First-principles data

compound  symmetry  system  functional  remark  result  experiment
Ga2AlPAs2  Imm2  -  GGA-PBE  -  directional harmonic mean hole mass ⟨1/m<sub>h</sub>*⟩⁻¹ 0.153 m_0  -
TaNbV<sub>2</sub>O<sub>10</sub>  Pm  under biaxial strain of +2.4% in the (100) plane, other dimensions fixed  r²SCAN  without LO-TO splitting  maximum zone-center phonon frequency (no LO-TO splitting) 957 cm⁻¹  -
α-trilithium nitride  -  biaxial ε<sub>∥</sub> = -1%, (0001) plane  GW (G0W0 from PBEsol)  -  calculated minimum direct band gap 2.109 eV  -
ZnMnSeTe  R-3m  -  PET-OMat-S (machine-learned potential)  -  VRH shear modulus G 24.82 GPa; isotropic Young's modulus in the Voigt–Reuss–Hill (VRH) scheme 64.86 GPa; elastic modulus C<sub>11</sub> 85.72 GPa; elastic modulus C<sub>12</sub> 33.45 GPa; elastic modulus C<sub>13</sub> 42.58 GPa; elastic modulus C<sub>33</sub> 96.88 GPa  -
In4PAsSb2  I-4  -0.75% biaxial strain in the (001) plane  LDA  -  E<sub>strain</sub> 0.757 meV/atom; avg. in-plane stress (+ = tension) -0.525 GPa  -
SrCo2P2  I4/mmm  +1.6% uniaxial strain along [001]  GGA-PBEsol  -  density of states within about 0.2 eV of the Fermi energy 0.781 states/eV per atom; spin polarization P close to the Fermi level 27.83 %; largest atomic spin magnetic moment 0.256 μB; E<sub>strain</sub> 0.930 meV/atom  -
cubic barium difluoride  -  ε_[111] = +0.8%, uniaxial  GGA-PBE  doubtful  lattice parameter a 6.245 angstrom; avg. NN distance r<sub>NN</sub> 2.700 angstrom; shortest Ba–neighbor distance in the first coordination shell 2.700 angstrom  unstrained BaF2 (Fm-3m): a = 6.197 Å (X-ray powder diffraction standard)
Y2Si2O7  P21/m  +1% uniaxial strain along [100]  GGA-PBEsol  -  lattice parameter a 5.083 angstrom; unit-cell parameter b 8.004 angstrom; unit-cell parameter c 7.321 angstrom; density 4.083 g/cc; avg. NN distance r<sub>NN</sub> 1.730 angstrom; shortest O–neighbor distance in the first coordination shell 1.615 angstrom  Y2Si2O7 (P21/m): a = 5.036, b = 8.065, c = 7.327 Å (single crystal, single-crystal X-ray diffraction, on the paper's own axes); unstrained Y2Si2O7 (phase not stated): density 4.06 g/cm³
Hg<sub>3</sub>SSe<sub>2</sub>  Imm2  -  GGA-PBEsol  -  formation energy from the elements -0.19 eV/atom  -
Al<sub>3</sub>P<sub>2</sub>As  P3m1  ε_[0001] = +1%, uniaxial  TPSS  -  V/N 21.6 Å^3/atom  -
Ba<sub>3</sub>ZrTi<sub>2</sub>O<sub>9</sub>  Pmm2  under 6 GPa  r²SCAN  -  V/N 13.2 Å^3/atom  -
tungsten(VI) sulfide  P4/mbm  -  vdW-DF-C09  doubtful: it includes the strain energy of another functional's geometry  formation energy from the elements -0.32 eV/atom  -
W<sub>3</sub>MoSe<sub>4</sub>Te<sub>4</sub>  Pm  ε_[100] = -2.4%, uniaxial  HSE06@PBE  -  calculated minimum direct band gap 1.313 eV  -
Hf<sub>3</sub>VS<sub>8</sub>  P2/m  -  LDA  -  net magnetization 0.08 μB per atom  -
Tl6SiGeF14  Cmmm  at 1.5 GPa  r²SCAN  -  V/N 16.1 Å^3/atom  -
In6AlBN2P6  Imm2  +0.75% uniaxial strain along [010]  GGA-PBE  -  maximum first-shell bond length around nitrogen 2.256 angstrom; mean strain normal to the load axis -0.209 %  -